DFT results

According to HSE06, Sr7CuRu8F48 (space group P1) has a theoretical min. direct gap of 2.06 eV. At the HSE06+D3 level, half-Heusler LiBeSb shows a theoretical min. direct gap of 2.54 eV, a theoretical electronic band gap Eg with SOC included of 1.30 eV, a ρ of 4.89 g cm⁻³ and a formation energy with respect to competing phases of -30 meV atom⁻¹. According to HSE06, monoclinic germanium monoarsenide (space group C2/m) has a theoretical min. direct gap of 1.02 eV. Experiment gives it a band gap of 0.8 eV (monoclinic layered, single crystal, 77 K, scanning tunnelling spectroscopy). At the HSE06 level, SrAl2SiO3N2 (space group P212121) shows a theoretical min. direct gap of 4.44 eV and a theoretical electronic band gap Eg with SOC included of 4.44 eV. At the HSE06 level, ordered Ba0.2Sr0.4Ca0.4F2 (space group R-3m) shows a theoretical min. direct gap of 8.92 eV. At the HSEsol level, chalcopyrite copper indium ditelluride shows a theoretical min. direct gap of 1.05 eV, a ρ of 6.11 g cm⁻³ and a formation energy with respect to competing phases of -64 meV atom⁻¹. In the lab, it shows a band gap of 1.06 eV and a density of 6 g/cm³ (chalcopyrite). At the HSE06 level, strontium lutetium oxide (space group Cmcm) shows a theoretical min. direct gap of 4.82 eV and a theoretical electronic band gap Eg with SOC included of 4.68 eV. According to HSE06, BaMgO2 (space group P4/mmm) has a theoretical min. direct gap of 2.13 eV. At the HSE06 level, La2ZrO5 (space group Pnma) shows a theoretical min. direct gap of 5.61 eV. At the r2SCAN level, Ag2ZnIn2S5 (space group C2221) shows a theoretical min. direct gap of 1.07 eV. According to HSE06, LaNbO3(TeO3) (space group P-1) has a theoretical min. direct gap of 4.88 eV and a theoretical electronic band gap Eg with SOC included of 4.81 eV. According to HSE06, CaMg2Bi2 (space group P-3m1) has a theoretical min. direct gap of 1.07 eV and a theoretical electronic band gap Eg with SOC included of 0.45 eV. At the HSE06 level, K2NiF4-type calcium orthosilicate (space group I4/mmm) shows a theoretical min. direct gap of 6.96 eV. At the HSE06 level, BaIn2P2 (space group P21/m) shows a theoretical min. direct gap of 0.95 eV. According to r2SCAN, spinel magnesium manganese(III) oxide (space group I41/amd) has a theoretical min. direct gap of 1.50 eV. According to r²SCANh, cation-ordered orthorhombic zinc titanium nitride has a theoretical min. direct gap of 3.83 eV, a ρ of 4.92 g cm⁻³ and a formation energy with respect to competing phases of -70 meV atom⁻¹. At the HSE06 level, Ag2InAlO4 (space group P-3m1) shows a theoretical min. direct gap of 3.00 eV. At the HSE06 level, calcium metastannate (space group Pnma) shows a theoretical min. direct gap of 4.33 eV, a theoretical electronic band gap Eg with SOC included of 4.23 eV, a ρ of 5.57 g cm⁻³ and a formation energy with respect to competing phases of -9 meV atom⁻¹. When it is measured, the optical gap is 4.44 eV (at an unstated temperature) and the density is 5.572 g/cm³ (perovskite type, X-ray cell volume). At the r²SCANh level, Mg2WO5 (space group Cmcm) shows a theoretical min. direct gap of 4.08 eV, a theoretical electronic band gap Eg with SOC included of 3.69 eV, a ρ of 5.46 g cm⁻³ and a formation energy with respect to competing phases of 75 meV atom⁻¹. Measurements on Mg2WO5 (monoclinic) find a density of 5.6 g/cm³. According to HSE06, CuI3 (space group P-1) has a theoretical min. direct gap of 0.81 eV. According to HSE06, Zn3BeSe4 (space group I-42m) has a theoretical min. direct gap of 2.98 eV and a theoretical electronic band gap Eg with SOC included of 2.83 eV. According to HSE06, sulvanite-type copper vanadium telluride has a theoretical min. direct gap of 1.34 eV and a theoretical electronic band gap Eg with SOC included of 0.99 eV. According to HSE06, BaCuSeF (space group P4/nmm) has a theoretical min. direct gap of 2.53 eV and a theoretical electronic band gap Eg with SOC included of 2.45 eV. In the lab, BaCuSeF (P4/nmm) shows a band gap of 3.0 eV (298 K, bulk sample, undoped) and a band gap of 3.0 eV (P4/nmm, 298 K, bulk, undoped). At the HSE06 level, lead(II) titanate (space group Pbam) shows a theoretical min. direct gap of 2.85 eV, a ρ of 8.23 g cm⁻³ and a formation energy with respect to competing phases of 43 meV atom⁻¹. In the lab, PbTiO3 (P4mm) shows a density of 7.9 g/cm³ (single crystal). At the HSE06 level, Zn2TaN3 (space group Cmc21) shows a theoretical min. direct gap of 3.58 eV and a theoretical electronic band gap Eg with SOC included of 3.48 eV. Experiment gives Zn2TaN3 (alloy, P63mc) a band gap of 2.4 eV (film, UV-Vis absorption). At the HSE06 level, PbZrO4 (space group P21212) shows a theoretical min. direct gap of 2.78 eV and a theoretical electronic band gap Eg with SOC included of 2.68 eV. At the HSE06 level, TlMgBr3 (space group Cmcm) shows a theoretical min. direct gap of 4.62 eV. At the HSEsol level, Bi7V8ReO32 (space group P1) shows a theoretical min. direct gap of 2.06 eV, a ρ of 6.85 g cm⁻³ and a formation energy with respect to competing phases of 68 meV atom⁻¹. According to HSE06, Cd3BeTe4 (space group P-43m) has a theoretical min. direct gap of 2.10 eV. According to HSE06, ordered MgTe0.25Se0.75 (space group Pmn21) has a theoretical min. direct gap of 3.49 eV. At the HSE06 level, AgCuZnGeTe4 (space group I-4) shows a theoretical min. direct gap of 1.01 eV, a ρ of 5.85 g cm⁻³ and a formation energy with respect to competing phases of -3 meV atom⁻¹. At the HSE06 level, BeSnP2 (space group I-42d) shows a theoretical min. direct gap of 1.73 eV.